Computed values

RhSn2 (Fm-3m) by DFT-r2SCAN -> atomic volume 21.4 Å^3/atom; vs measured: RhSn2 (I4/mcm): volume = 19.25 Å³/atom (diffraction)